CuAl2-type AgIn$_{2}$, (110) in-plane biaxial strain of -4.5% | r²SCAN | lowest ω$_{opt}$(Γ) (< 0 if imaginary): 43.71 1/cm
CoSi (cobalt monosilicide) (Pnma), (001) in-plane biaxial strain of -1.2% | r²SCAN | density of states within about 0.2 eV of the Fermi energy: 0.449 states/eV per atom | strain energy: 3.722 meV per atom | half-trace of the in-plane stress tensor (compression negative): -4.613 GPa
Al5 Zn1 (P$\bar{1}$) | HSE | calculated E$_{gap}$: 0.00 eV
ordered AgMg$_{0.5}$Hg$_{0.5}$F$_{3}$ (R$\bar{3}$) | GGA-PBEsol | lowest ω$_{opt}$(Γ) (< 0 if imaginary): 29.80 1/cm
K2NiF4-type C2S, (100) in-plane biaxial strain of +1% | PET-OMat-S (machine-learned potential) | volume: 11.0 Å^3/atom; vs experiment: unstrained Ca2SiO4 (P21/c): volume = 12.37 Å³/atom (diffraction)
Ag1 Al1 Ca1 Te3 (P1) | r²SCAN | E$_{f}$: -0.84 eV per atom
La2 Lu1 O3 (P$\bar{3}$m1) | WC | volume: 15.2 Å^3/atom
ordered VS$_{0.5}$SeTe$_{0.5}$ (P3m1) | r²SCAN+rVV10 (remark: doubtful: it includes the strain energy of another functional's geometry) | E$_{f}$: -0.81 eV per atom
At3 Br1 N4 Zr4 (Fmm2) | r²SCAN+D3(BJ) (remark: without LO-TO splitting) | top zone-centre optical mode: 758 1/cm
ordered ZnSe$_{0.6}$Te$_{0.4}$ (Imm2) | r²SCAN (remark: without LO-TO splitting) | top zone-centre optical mode: 224 1/cm
WC-type tantalum monocarbide, under +3.38% shear between [11$\bar{2}$0] and [1$\bar{1}$00] | HSE | density of states within about 0.2 eV of the Fermi energy: 0.660 states/eV per atom | average band velocity magnitude at E$_{F}$: 4.433 10⁵ m/s | strain energy: 8.022 meV per atom | shear stress: 6.513 GPa
ZnNi2In (P4/mmm) | HSE | lowest ω$_{opt}$(Γ) (< 0 if imaginary): 109.2 1/cm
Ag1 Co1 Cu1 Ni1 (Pmm2) | r²SCAN+rVV10 | density of states within about 0.2 eV of the Fermi energy: 0.671 states/eV per atom | average band velocity magnitude at E$_{F}$: 3.833 10⁵ m/s | spin polarisation in the vicinity of the Fermi level: -58.30 % | largest atomic spin magnetic moment: 2.079 μB
Ag1 Mg1 Y2 (Fm$\bar{3}$m) | GGA-PBEsol | elastic tensor component C$_{44}$: 32.93 GPa | VRH Poisson's ratio: 0.326 | longitudinal acoustic velocity (polycrystalline average): 4.064 km s⁻¹ | v$_{t}$ (polycrystal): 2.065 km s⁻¹ | Debye characteristic temperature from elastic data: 237.0 K
Hg1 Mn3 S2 Te2 (P3m1) | GGA-PBEsol (remark: not the ground state) | lowest ω$_{opt}$(Γ) (< 0 if imaginary): 19.31 1/cm
S1 Se1 Sn1 (I2$_{1}$2$_{1}$2$_{1}$) | GGA-PBEsol | low-frequency dielectric constant: 12.2
CuIr2 (P-3m1) | r²SCAN+rVV10 | volume: 13.4 Å^3/atom
Ge1 Sc3 Se2 (Immm), +3% strain along [100], no Poisson relaxation | MACE-MPA-0 (machine-learned potential) | lowest ω$_{opt}$(Γ) (< 0 if imaginary): 96.10 1/cm
Ag1 Cu7 (P4/mmm) | AM05 | calculated E$_{gap}$: 0.00 eV
Bi2 P1 S3 Sc6 (C2/m) | HSE (remark: without LO-TO splitting) | top zone-centre optical mode: 316 1/cm
ordered Hg$_{0.5}$Cd$_{0.5}$Se$_{0.75}$Te$_{0.25}$ (Pm) | GGA-PBEsol | average distance from the Hg site to its 4 nearest neighbors: 2.690 Å
CsNbO$_{3}$ (caesium niobate) (R3m) | HSE12 | calculated smallest valence-to-conduction band gap at the same k-point: 5.694 eV
Au5 Co1 (Cmmm) | AM05 (remark: not the ground state; doubtful: it relaxed to a cell whose proportions differ from the given one's by over 8%) | volume: 16.3 Å^3/atom
Ga1 Na1 O4 Zn2 (I$\bar{4}$2m), (110) in-plane biaxial strain of -1% | r²SCAN | low-frequency dielectric constant: 7.4
GaTaO4 (C2/m) | DD-PBE0 | calculated E$_{gap}$: 6.55 eV; vs experiment: GaTaO4 (P2/c): band gap = 4.61 eV (powder, diffuse reflectance)
AgGaSi5 (P4/mmm) | N12 | E$_{f}$: 0.26 eV per atom
Ba1 Fe1 O3 (Pm$\bar{3}$m), (001) in-plane biaxial strain of -0.75% | PET-OMat-S (machine-learned potential) | volume: 12.9 Å^3/atom; vs experiment: unstrained Ba1 Fe1 O3 (R3m): volume = 13.08 Å³/atom (293 K, diffraction)
Sr4HfPbO8 (P2/m), +4.5% shear strain between [001] and [010] | GW (G0W0 from PBEsol) | calculated smallest valence-to-conduction band gap at the same k-point: 3.085 eV
Hf1 In3 Ta2 Ti6 (Cmmm) | HSE | volume: 18.6 Å^3/atom
ordered Ge$_{0.6}$Si$_{0.4}$ (R$\bar{3}$m) | DFT-LDA | E$_{f}$: 0.02 eV per atom
Ba4Ge3O10 (I4/mmm), +0.75% uniaxial strain along [110] | optPBE-vdW | calculated smallest valence-to-conduction band gap at the same k-point: 0.467 eV
ordered Ga$_{0.5}$Al$_{0.5}$BN$_{2}$ (Amm2), (001) in-plane biaxial strain of -1.6% | r²SCAN | volume: 8.1 Å^3/atom